Calculated properties

Crystal, Space group, Case, Method, Remark, Result, experiment
SnMgAsP, I212121, -, r²SCAN+rVV10, -, mean on-site force constant Φii of Mg 99 N/m; mean on-site force constant Φii of Sn 178 N/m; mean on-site force constant Φii of As 146 N/m; mean on-site force constant Φii of P 150 N/m, -
SrCu, P63/mmc, -, r²SCAN+rVV10, -, "root mean square atomic displacement (Sr, ∥ c, 298 K) 0.126 Å; Sr RMS displacement ⊥ c at 298 K 0.127 Å; root mean square atomic displacement (Cu, ∥ c, 298 K) 0.141 Å; Cu RMS displacement ⊥ c at 298 K 0.115 Å", -
Y2TeSe2, Immm, for T = 300 K, r²SCAN+rVV10, -, median speed of heat-carrying phonons along the highest-κ direction 2.2 km/s; median heat-carrier lifetime in the most thermally conductive direction 5.3 ps, -
BaCa2Ti2H14, I4/mmm, holes, HSE06+SOC, -, absolute Seebeck coefficient S(T = 600 K) at doping level N = 1e+18 cm⁻³ 654 μV K⁻¹; absolute Seebeck coefficient S(T = 600 K) at doping level N = 1e+19 cm⁻³ 456 μV K⁻¹; absolute Seebeck coefficient S(T = 600 K) at doping level N = 1e+20 cm⁻³ 257 μV K⁻¹; absolute Seebeck coefficient S(T = 600 K) at doping level N = 1e+21 cm⁻³ 72 μV K⁻¹, -
BeCd3Te4, P-43m, positive charge carriers (holes), r²SCAN+SOC, -, absolute Seebeck coefficient S(T = 900 K) at doping level N = 1e+18 cm⁻³ 660 μV K⁻¹; absolute Seebeck coefficient S(T = 900 K) at doping level N = 1e+19 cm⁻³ 462 μV K⁻¹; absolute Seebeck coefficient S(T = 900 K) at doping level N = 1e+20 cm⁻³ 268 μV K⁻¹; absolute Seebeck coefficient S(T = 900 K) at doping level N = 1e+21 cm⁻³ 108 μV K⁻¹, -
AgLaOS, P4/nmm, mobile electrons, r²SCAN+SOC, -, absolute Seebeck coefficient S(T = 300 K) at doping level N = 1e+18 cm⁻³ -371 μV K⁻¹; absolute Seebeck coefficient S(T = 300 K) at doping level N = 1e+19 cm⁻³ -184 μV K⁻¹; absolute Seebeck coefficient S(T = 300 K) at doping level N = 1e+20 cm⁻³ -57 μV K⁻¹, -
Ni3Sn, P63/mmc, -, PBEsol+SOC, -, resistivity ρ at 300 K 11.0 μΩ-cm, "resistivity 6.5 μΩ cm (single crystal, 300 K, resistivity with current along c)"
Cr4OF11, P2, -, r²SCAN+U and HSE06, -, C11 138 GPa; C12 61.2 GPa; C13 -3.9 GPa; C22 101 GPa; C23 -27.3 GPa; C33 202 GPa, -
scheelite WSrO4, -, -, DFT-r2SCAN, -, percent change in lattice parameter a per 1% change in volume 0.28; relative change in cell parameter c (%) for a relative volume change of 1% 0.43, -
Ag2VO6As, P-1, positive charge carriers (holes), r²SCAN+SOC, "The undoped crystal's own electrons and holes change the coefficient by 10 μV/K or more up to 10¹⁸ per cm³ at 900 K, and the second set's often at heavier doping and lower temperature too. Those values hang on the gap, and on giving electrons and holes the same relaxation time. r2SCAN usually makes a gap too narrow. HSE06 gives these bands a gap of 2.88 eV; The holes are so heavy that they may hop rather than move in bands, which the calculation assumes", absolute Seebeck coefficient S(T = 900 K) at doping level N = 1e+18 cm⁻³ 814 μV K⁻¹; absolute Seebeck coefficient S(T = 900 K) at doping level N = 1e+19 cm⁻³ 630 μV K⁻¹; absolute Seebeck coefficient S(T = 900 K) at doping level N = 1e+20 cm⁻³ 432 μV K⁻¹; absolute Seebeck coefficient S(T = 900 K) at doping level N = 1e+21 cm⁻³ 233 μV K⁻¹, -
BaSr2GaO4F, I4/mcm, at 600 K, DFT-r2SCAN, -, 100 × F_cubic/F_harmonic at classical thermal displacements 24; percentage of the inverse lifetime of heat-carrying phonons due to four-phonon collisions 15; coherences' conductivity κC as a percentage of total lattice thermal conductivity 31, -
In3O3N, R-3m, -, DFT-r2SCAN, without LO-TO splitting, maximum zone-center phonon frequency (no LO-TO splitting) 679 cm⁻¹, -